First-principles data

compound & symmetry & functional & result & measured \\
\hline
Tb3Fe5O12 garnet & - & revTPSS & lattice constant a 12.366 Å & a = 12.436 Å (garnet, 298 K) \\
LBO (LiB3O5) & - & vdW-DF-cx & lattice constant a 8.415 Å; lattice constant b 7.393 Å; lattice constant c 5.202 Å & a = 8.444, b = 7.378, c = 5.142 Å (293 K, diffraction, on the paper's own axes) \\
Pd2ZrIn & Fm-3m & GGA-PBEsol & lattice constant a 6.532 Å & a = 6.553 Å (polycrystal, powder X-ray diffraction) \\
Sr2SnSe5 & No. 18 & rVV10 & lattice constant a 12.301 Å; lattice constant b 16.805 Å; lattice constant c 8.701 Å & a = 12.057, b = 16.583, c = 8.639 Å (293 K, diffraction, on the paper's own axes) \\
NaB15 & No. 74 & r2SCAN+D3 & lattice constant a 5.816 Å; lattice constant b 10.230 Å; lattice constant c 8.392 Å & a = 5.847, b = 10.298, c = 8.415 Å (diffraction, on the paper's own axes) \\
Rh2S3 & No. 60 & GGA-PBEsol & lattice constant a 8.418 Å; lattice constant b 5.963 Å; lattice constant c 6.099 Å & a = 8.462, b = 5.985, c = 6.138 Å (diffraction, on the paper's own axes) \\
Zn3P2S8 & No. 118 & GGA-PBE & lattice constant a 7.908 Å; lattice constant c 9.201 Å & a = 7.823, c = 9.053 Å (diffraction) \\
Ag3CuS2 & No. 141 & revPBE+D3 & lattice constant a 8.028 Å; lattice constant c 12.517 Å & a = 8.673, c = 11.756 Å (jalpaite) \\
Ca4GdO(BO3)3 & No. 8 & r2SCAN meta-GGA & lattice constant a 8.076 Å; lattice constant b 15.999 Å; lattice constant c 3.553 Å; cell angle β 101.31 degrees & a = 8.105, b = 16.032, c = 3.56 Å (295 K, powder XRD, on the paper's own axes) \\
PbTaSe2 & P-6m2 & GGA-PBEsol & lattice constant a 3.423 Å; lattice constant c 9.342 Å & a = 3.44, c = 9.35 Å (diffraction) \\
α-P4S3 & - & LAK & lattice constant a 10.763 Å; lattice constant b 9.819 Å; lattice constant c 14.052 Å & a = 10.456, b = 9.548, c = 13.625 Å (diffraction, on the paper's own axes) \\
Sc5Sn3 & No. 193 & PBE0 & lattice constant a 8.400 Å; lattice constant c 6.082 Å & a = 8.35, c = 6.055 Å (diffraction) \\
AuSe & No. 12 & r2SCAN+D4 & lattice constant a 8.493 Å; lattice constant b 3.685 Å; lattice constant c 6.354 Å; cell angle β 105.29 degrees & a = 8.355, b = 3.663, c = 6.262 Å (X-ray diffraction, on the paper's own axes) \\
Ba4Ge3S9Cl2 & No. 173 & r2SCAN meta-GGA & lattice constant a 9.894 Å; lattice constant c 12.165 Å & a = 9.82, c = 12.054 Å (hexagonal) \\
La2O2Te & No. 139 & vdW-DF2 & lattice constant a 4.230 Å; lattice constant c 13.523 Å & a = 4.12, c = 13.1 Å (tetragonal) \\
NaCl-type KH & - & rVV10 & lattice constant a 5.588 Å & a = 5.7 Å (B1) \\
tetragonal TlS & No. 140 & HSE06 hybrid DFT & lattice constant a 7.947 Å; lattice constant c 6.894 Å & a = 7.81 Å (B37) \\
C14 ScFe2 & - & r2SCANh & lattice constant a 5.074 Å; lattice constant c 8.191 Å & a = 4.954, c = 8.104 Å (powder, energy-dispersive XRD at zero pressure) \\
GdScS3 & No. 62 & vdW-DF3-opt2 & lattice constant a 7.047 Å; lattice constant b 9.432 Å; lattice constant c 6.346 Å & a = 7.036, b = 9.457, c = 6.383 Å (diffraction, on the paper's own axes) \\
rock-salt RbCl & Fm-3m & r2SCAN0 & lattice constant a 6.599 Å & a = 6.58 Å (rock-salt, 298 K) \\
antifluorite Na2Se & Fm-3m & r2SCANh & lattice constant a 6.781 Å & a = 6.823 Å (antifluorite) \\
Dy3Ga5O12 & No. 230 & GGA-PBEsol & lattice constant a 12.253 Å & a = 12.307 Å (garnet, 298 K) \\
SrHI3O9 & No. 14 & DFT-LDA & lattice constant a 6.821 Å; lattice constant b 15.524 Å; lattice constant c 7.149 Å; cell angle β 93.26 degrees & - \\
Nb2SnC MAX phase & - & HSE06+D3 & lattice constant a 3.195 Å; lattice constant c 13.566 Å & a = 3.239, c = 13.87 Å (211 MAX phase, hexagonal, powder, 300 K, synchrotron XRD) \\
cubic NbC & - & rev-vdW-DF2 & lattice constant a 4.474 Å & a = 4.47 Å (fcc, 298 K) \\
K2O2 & No. 64 & r2SCAN0 & lattice constant a 6.649 Å; lattice constant b 6.929 Å; lattice constant c 6.424 Å & a = 6.736, b = 7.001, c = 6.479 Å (diffraction, on the paper's own axes) \\
spessartine (Mn3Al2Si3O12) & - & GGA-PBEsol & lattice constant a 11.602 Å & a = 11.62 Å (291.9 K, X-ray powder diffraction at 18.7 °C) \\
Ba2ZnV2O8 & No. 14 & r2SCAN0 & lattice constant a 7.910 Å; lattice constant b 16.147 Å; lattice constant c 6.124 Å; cell angle β 90.45 degrees & - \\
In2BP3O12 & P63/m & LAK & lattice constant a 8.217 Å; lattice constant c 7.811 Å & a = 8.17, c = 7.737 Å (293 K, diffraction) \\
rock-salt CsF & - & vdW-DF2 & lattice constant a 6.127 Å & a = 6.01 Å (cF8) \\
LaTi2Al20 & No. 227 & LAK & lattice constant a 14.682 Å & a = 14.771 Å (298 K, diffraction) \\
Na2Ti2Sb2O & No. 139 & r2SCANh & lattice constant a 4.164 Å; lattice constant c 16.519 Å & a = 4.16, c = 16.558 Å (anti-K2NiF4 type, 150 K, powder neutron diffraction) \\